Simulation summary

trigonal magnesium phosphide (P-3m1), -1% (0001) biaxial strain by PBEsol (remark: without LO-TO splitting) => maximum zone-center phonon frequency (no LO-TO splitting) 350 1/cm
tetragonal AgCuCl2 (P-4m2) by PBE+D3(BJ) (remark: without LO-TO splitting) => maximum zone-center phonon frequency (no LO-TO splitting) 245 1/cm
tetragonal tungsten disilicide, uniaxially strained by -2.4% along [110] by PET-OMAD-S (machine-learned potential) (remark: without LO-TO splitting) => maximum zone-center phonon frequency (no LO-TO splitting) 424 1/cm [lab value: WSi2 (I4/mmm): highest zone-centre phonon = 450 cm⁻¹ (film, Raman scattering)]
Hg2SSe (P-4m2), +0.5% biaxial strain in the (001) plane by PBE (remark: without LO-TO splitting) => maximum zone-center phonon frequency (no LO-TO splitting) 207 1/cm
monoclinic WGeSi2O8 (C2/m) by PET-MAD-S 1.6 (machine-learned potential) (remark: without LO-TO splitting) => maximum zone-center phonon frequency (no LO-TO splitting) 867 1/cm
orthorhombic Mo2Ti2CN3 (Pmm2) by PET-MAD-S 1.6 (machine-learned potential) (remark: without LO-TO splitting) => maximum zone-center phonon frequency (no LO-TO splitting) 678 1/cm
orthorhombic TiNbGe2Si2 (F222) by PET-MAD-S 1.6 (machine-learned potential) (remark: without LO-TO splitting) => maximum zone-center phonon frequency (no LO-TO splitting) 366 1/cm
ZrGeO4 (Cmmm), +1% uniaxial strain along [100] by PBEsol (remark: without LO-TO splitting) => maximum zone-center phonon frequency (no LO-TO splitting) 774 1/cm [lab value: unstrained ZrGeO4 (I41/a): highest zone-centre phonon = 802 cm⁻¹ (powder, Raman spectroscopy)]
CdZn3S4 (P3m1) by PET-MAD-S 1.6 (machine-learned potential) (remark: without LO-TO splitting) => maximum zone-center phonon frequency (no LO-TO splitting) 340 1/cm
orthorhombic ordered TlCl0.5I0.5 (Amm2), -4.5% strain along [100], no Poisson relaxation by MACE-MPA-0 (machine-learned potential) (remark: without LO-TO splitting) => maximum zone-center phonon frequency (no LO-TO splitting) 112 1/cm
argutite (germanium oxide), +2.25% shear, axes [110] and [001] by rigid-ion Morse (force field) (remark: without LO-TO splitting) => maximum zone-center phonon frequency (no LO-TO splitting) 976 1/cm [lab value: unstrained GeO2 (rutile, P42/mnm): highest zone-centre phonon = 870 cm⁻¹ (B2g Raman)]
tetragonal dihafnium nitride (P4_2/mnm), +3.6% (001) biaxial strain, out-of-plane dimension fixed by SevenNet-l3i5 (machine-learned potential) (remark: without LO-TO splitting) => maximum zone-center phonon frequency (no LO-TO splitting) 399 1/cm
stannic oxide, isolated sheet by PBE (remark: without LO-TO splitting) => maximum zone-center phonon frequency (no LO-TO splitting) 523 1/cm
monoclinic Si2GeSb4 (P2_1/m) by PET-OMAD-S (machine-learned potential) (remark: without LO-TO splitting) => maximum zone-center phonon frequency (no LO-TO splitting) 342 1/cm
Mn3InO6 (R3) by PET-OMat-S (machine-learned potential) (remark: not the ground state; without LO-TO splitting) => maximum zone-center phonon frequency (no LO-TO splitting) 548 1/cm
pyrochlore lanthanum dititanate, +2% (001) biaxial strain by PBEsol (remark: without LO-TO splitting) => maximum zone-center phonon frequency (no LO-TO splitting) 704 1/cm